DFT results

Task: estimate the M08-SO result for hexagonal KCdCO3F in P-6c2.
Answer: calculated widest gap near the Fermi level 7.778 eV and calculated gap between filled and empty levels 7.778 eV
As measured, KCdCO3F (P-6m2) has an optical gap of 5.11 eV (powder, diffuse reflectance).

Task: estimate the LDA result for a phosphorus-for-bismuth substitution (P_{Bi}) in tetragonal Ca4BiTe2Br in I4/mmm (1-in-5 replacement).
Answer: calculated widest gap near the Fermi level 1.258 eV and calculated gap between filled and empty levels 1.258 eV

Task: estimate the HSE06 result for rhombohedral sodium aluminum nitride NaAl23N24 in R3.
Answer: calculated widest gap near the Fermi level 3.702 eV, calculated gap between filled and empty levels 0.184 eV and largest spin moment on one atom 0.475 μB

Task: estimate the MS2 result for a cadmium-for-calcium substitution (Cd_{Ca}) in rhombohedral calcium hafnium nitride CaHfN2 in R-3m (1-in-16 replacement).
Answer: calculated widest gap near the Fermi level 0.773 eV and calculated gap between filled and empty levels 0.773 eV

Task: estimate the HSE06+D3(BJ) result for a neutral antimony self-interstitial (Sb_{i}) in paraelectric SbSI in Pnma (supercell of 24 atoms).
Answer: calculated widest gap near the Fermi level 0.857 eV and calculated gap between filled and empty levels 0.000 eV
In the lab, undoped SbSI (paraelectric, Pnma) shows an optical gap of 1.95 eV (300 K, optical absorption edge).

Q: What does DD-r2SCANH give for a sulfur-for-bromine substitution (S_{Br}) in monoclinic H6AlO4Br in C2/c (1-in-4 replacement) (remark: doubtful)?
A: The calculated widest gap near the Fermi level is 4.875 eV.

Q: What does HSE06 give for orthorhombic barium tungsten oxide Ba2WO5 in Pnma?
A: The calculated widest gap near the Fermi level is 4.354 eV and the calculated gap between filled and empty levels is 4.354 eV.
In experiments on it, the band gap is 3.9 eV (powder, UV-vis diffuse reflectance).

Task: estimate the HISS result for a cadmium-for-gallium substitution (Cd_{Ga}) (site 2 of 2) in orthorhombic indium gallium telluride InGa4Te7 in Pmn21 (1-in-8 replacement) (remark: doubtful).
Answer: calculated widest gap near the Fermi level 0.604 eV

Q: What does HSE06 give for cubic strontium scandium oxide SrSc2O4 in Fd-3m?
A: The calculated widest gap near the Fermi level is 5.328 eV and the calculated gap between filled and empty levels is 5.328 eV.

Q: What does HSE12 give for In3Al2N5 in Imm2?
A: The calculated widest gap near the Fermi level is 1.918 eV and the calculated gap between filled and empty levels is 1.918 eV.
When Al0.40In0.60N (alloy, P63mc) is measured, the optical gap is 2.3 eV (film, 298 K, apparent gap, high residual carrier concentration, optical transmittance).

Task: estimate the TASK result for gahnite (ZnAl2O4).
Answer: calculated widest gap near the Fermi level 5.994 eV and calculated gap between filled and empty levels 5.994 eV

Q: What does HSE06+D3 give for a lead-for-sulfur substitution (Pb_{S}) in rhombohedral gallium sulfide GaS in R-3m (1-in-14 replacement)?
A: The calculated widest gap near the Fermi level is 0.825 eV and the calculated gap between filled and empty levels is 0.825 eV.
When GaS (3-layer polytype, R-3m) is measured, the band gap is 2.55 eV (film, room-temperature photoluminescence).